Computed values

crystal & space group & case & lab value & method & remark & result \\
\hline
SrSiV₂O₈ & P3̄ & neutral Cu in an interstitial position, periodic cell with 36 atoms & - & r2SCAN & doubtful: the result may have an error that comes from the set-up or the analysis & largest single-site spin moment (m_max) 0.251 μB \\
Sr2FeAlO6 & P4/mmm & - & - & MS0 & - & largest single-site spin moment (m_max) 2.568 μB \\
Ba₂CoB₂O₆ & C2/m & - & - & r2SCAN & not the ground state & largest single-site spin moment (m_max) 2.662 μB \\
wolframite-type NiMoO₄ & - & - & NiMoO4 (C2/m): ordered moment 1.45 μB (for Ni, 1.5 K, neutron powder diffraction) & LDA & not the ground state & largest single-site spin moment (m_max) 1.445 μB \\
Y₇FeI₁₂ & R3̄ & - & - & r2SCAN & - & largest single-site spin moment (m_max) 0.765 μB \\
AgNi₂GaF₈ & Cmmm & - & - & Hartree-Fock & - & largest single-site spin moment (m_max) 1.919 μB \\
RbMgCrF₆ & P312 & - & - & LDA & - & largest single-site spin moment (m_max) 2.969 μB \\
Ag₂NiO₂ & R3̄m & - & - & HSE06 & - & largest single-site spin moment (m_max) 1.104 μB \\
FeAlO₄ & I4₁md & (110) surface plane, 8.7 Å thick layer & - & BEEF-vdW & not the ground state & largest single-site spin moment (m_max) 2.153 μB \\
Cs2MnCl6 & Fm-3m & (110) surface, 3.6 Å film & - & PBEsol+SOC & - & largest single-site spin moment (m_max) 2.873 μB; maximum absolute site-resolved orbital moment m_orb 0.002 μB \\
rock-salt DySe & - & - & - & HISS & - & largest single-site spin moment (m_max) 4.053 μB \\
H₂FePO₅ & C2/c & - & - & optPBE-vdW & not the ground state & largest single-site spin moment (m_max) 4.043 μB \\
Rb₂IrF₆ & Fm3̄m & - & - & optB88-vdW & doubtful: the smearing may have much effect on the result & largest single-site spin moment (m_max) 0.619 μB \\
Rb₂NaCuF₆ & Fm3̄m & - & - & WC & - & largest single-site spin moment (m_max) 1.057 μB \\
KGeVCl₆ & P312 & (112̄0) surface plane, 13.0 Å thick layer & - & HSE06 & doubtful: the result may have an error that comes from the set-up or the analysis & largest single-site spin moment (m_max) 1.820 μB \\
CaMnCl₄ & P2/m & two-dimensional (2D) nanosheet, 1L & - & rVV10 & - & largest single-site spin moment (m_max) 4.497 μB \\